First-principles data

TaRu₃O₈ (C2/m), pressurized to 5 GPa | r2SCAN | computed energy gap: 0.0 eV
WTi₂IrO₈ (Cmm2), +1.5% [001] uniaxial strain | MGGAC | computed energy gap: 0.0 eV
NaLa₂TaO₆ (P2₁/c), (001)-plane biaxial strain: -1.5%, cell clamped out of plane | HSE06 | computed energy gap: 5.8 eV
SeO2 (Pmc21), -2% biaxial strain in the (010) plane | LDA | computed energy gap: 3.5 eV
MgZnS₂ (P-4m2), biaxial ε_∥ = -0.75%, (001) plane | DD-r2SCANH | computed energy gap: 4.6 eV
PtPd2Au (P4/mmm), +2% biaxial strain in the (001) plane | HSE12s+SOC | computed energy gap: 0.0 eV
2H-WSSe | LAK | computed energy gap: 0.0 eV; vs lab value: WSSe (P3m1): optical gap 1.9 eV (film, 1 layer, 0 K, photoluminescence)
TiPtSi₂ (Pmmm), -2% [010] uniaxial strain | LDA | computed energy gap: 0.0 eV
CaCuAs (P-6m2) | LDA | computed energy gap: 0.0 eV
In₄Cd₃ (R-3m), pressurized to 4.5 GPa | mTASK | computed energy gap: 0.0 eV
InAl₂P₂Bi (Imm2), same cell size and shape as InAl₂P₂Sb | HSE06 | computed energy gap: 0.5 eV
SbF₃ (Fm-3m) | GW (G0W0@PBE) | computed energy gap: 4.8 eV; vs lab value: SbF3 (Ama2): optical gap 4.3 eV (UV-vis-NIR absorption edge)
Ta₂O₅ (C2/m), +0.8% [001] uniaxial strain | HSE06 | computed energy gap: 4.7 eV; vs lab value: unstrained Ta2O5 (phase not stated): band gap 3.85 eV (crystalline)
W₇O₆F₃₀ (R-3), same cell size and shape as Te₇O₆F₃₀ | HSE06 | computed energy gap: 4.6 eV
Ba₂HfSTe₂Se (Immm), biaxial ε_∥ = +1.6%, (010) plane | M11 | computed energy gap: 5.4 eV
YRhH₆ (R-3m) | DD-RSH-CAM | computed energy gap: 2.0 eV
SrCu₂CdSb₂ (P-3m1) | LDA | computed energy gap: 0.0 eV
GeSn₃S₇Se (R3m) | r2SCAN | computed energy gap: 0.9 eV
3R-CuCNS, -0.8% [11-20] uniaxial strain | DSH | computed energy gap: 4.7 eV; vs lab value: unstrained CuCNS (beta, hexagonal (rhombohedral), R3m): band gap 3.6 eV (powder, UV-visible absorption)
Au₆Sn₅ (C2/c), biaxial ε_∥ = +0.75%, (001) plane | AM05 | computed energy gap: 0.0 eV
V5Ru4Pt (P4/mmm) | BEEF-vdW | computed energy gap: 0.0 eV
Cu₃BiSe₄ (P-43m) | HSE06 | computed energy gap: 0.0 eV
GeAs₂ (Pbam) | HSE06+D3(BJ) | computed energy gap: 1.0 eV; vs lab value: band gap 1.06 eV
Ag₂CO₃ (P2₁/m), +1.5% [100] uniaxial strain, lateral dimensions fixed | r2SCAN | computed energy gap: 0.8 eV; vs lab value: unstrained Ag2CO3 (monoclinic, P21/m): band gap 2.5 eV
Sr2VNbO6 (C2/m), spins alternating (001) planes | HSE06 (remark: doubtful) | computed energy gap: 1.1 eV
LiZrPdIn (P-43m) | HSE06 | computed energy gap: 0.0 eV
C₁₆H₂₂Br₆F₂Sb₂Sn (P-1) | DD-PBE0 | computed energy gap: 3.5 eV
BaBiO₃ (Pm-3m), pressurized to 4 GPa | WC | computed energy gap: 0.0 eV
BaMgInGa₂ (F222) | optB88-vdW | computed energy gap: 0.0 eV
Ca₂MgHg₄Ga₃ (P-4m2) | HSE12+SOC | computed energy gap: 0.0 eV
Ti2Fe (I4/mmm), +1.5% biaxial strain in the (110) plane | SCAN | computed energy gap: 0.0 eV
Rb2NbBr2I4 (C2/m), +0.5% uniaxial strain along [100] | vdW-DF3-opt1 | computed energy gap: 0.0 eV